Calculations on ZrTiTa2Si4Ge4 (Pmm2) with r2SCAN yield an energy of formation of -0.33 eV per atom.

Calculations on CO2 (P42/mnm) (at 2 GPa) with r²SCAN+rVV10 (remark: doubtful) yield a lattice constant a of 3.988 Å and a change in volume of -11.48 %.

With HSE06+D3, we obtain for Hf4Se5S3 (Pm) (Pm ordering, 50% unlike pairs) a calculated band gap of 1.13 eV.

Calculations on TaNbC2 (P-6m2) with HSE06 (remark: doubtful) yield a mean Fermi velocity of 6.831 10⁵ m/s.

Calculations on YCrRh6 intermetallic (P4/mmm) with LDA yield an elastic constant C33 of 350.1 GPa, an elastic constant C44 of 136.6 GPa, a Poisson's ratio (Hill average) of 0.281, a longitudinal speed of sound in a polycrystal of 6.014 km/s, a transverse speed of sound in a polycrystal of 3.321 km/s and an elastic Debye temperature of 456.5 K.

Calculations on Co6Ni2AgAl6 (Fmmm) with LDA yield a calculated band gap of 0.00 eV.

Calculations on the indium gallium sulfide InGaS3 (P6_1) ((0001) biaxial strain, ε = -2%) with PBEsol yield a calculated band gap of 2.03 eV. Measurements on unstrained InGaS3 (P61) find a band gap of 2.73 eV (imaging spectroscopic ellipsometry).

Calculations on Nb2Ru5Co intermetallic (Pmmm) with PET-OMat-S (machine-learned potential) yield a bulk modulus of 249 GPa.

Calculations on the strontium tungsten oxide SrWO4 (I4_1/amd) with evGW0@PBEsol yield a calculated smallest direct gap of 7.445 eV.

Calculations on Sc4GaC2Bi (P-6m2) (constrained to the Sc4GaC2Sb lattice) with r2SCAN yield a mean distance to the nearest neighbour of 2.473 Å and a mean distance from the Bi site to its 12 nearest neighbours of 3.273 Å.

Calculations on Ta5C3P2 (R-3m) with MS-PBEl yield a density of states within about 0.2 eV of the Fermi level of 0.264 states/eV per atom.

Calculations on Mg2Ir3Ga intermetallic (R-3m) with PBEsol yield a volume of 16.0 Å³ per atom.

Calculations on C10H2F4O2S (P-1) with GAM yield a mean electron mass of 1.06 electron masses.

With r2SCAN, we obtain for HfZrS3 (C2/m) (+1.6% uniaxial strain along [100]) a density of states within about 0.2 eV of the Fermi level of 0.451 states/eV per atom, an energy relative to the unstrained cell of 1.921 meV/atom and a uniaxial stress, positive in tension of 1.921 GPa.

Calculations on the copper gallium telluride CuGaTe2 (Pm) ((001) biaxial strain, ε = +1.6%) with HSE06+D3(BJ) yield a calculated band gap of 0.53 eV. Experiment gives unstrained CuGaTe2 (chalcopyrite, I-42d) a band gap of 1.2 eV (300 K).

With PBEsol, we obtain for ZrNbIr10 (C2/m) an energy of formation of -0.40 eV per atom.

With PET-OMat-S+D3(BJ) (machine-learned potential), we obtain for the cesium sodium vanadium selenide CsNa2VSe4 (I-42m) an energy of formation of -0.92 eV per atom.

With PET-OMat-S (machine-learned potential), we obtain for BaMoSbO6 (P-31c) a lowest optical phonon at the zone centre (negative if imaginary) of 57.88 cm⁻¹.

With PBEsol, we obtain for CrMo4Ni (P3m1) (remark: doubtful) a largest spin moment on one atom of 0.146 μB.

Calculations on Zr2IrRu3 intermetallic (R-3m) with HSE06 yield a calculated band gap of 0.00 eV.

Calculations on the nickel platinum bismuth oxide NiPtBi2O8 (P2/m) with PBEsol yield a spin polarisation near the Fermi level of -10.61 % and a largest spin moment on one atom of 0.804 μB.

Calculations on NaSrGeNbO6 (F-43m) with PBEsol yield a mean electron mass of 1.07 electron masses.

Calculations on BeCu2GeS4 (Ama2) with TM (remark: doubtful: it includes the strain energy of another functional's geometry) yield an energy of formation of -0.48 eV per atom.

With LDA, we obtain for V6MoFe intermetallic (P4/mmm) a density of states within about 0.2 eV of the Fermi level of 0.991 states/eV per atom.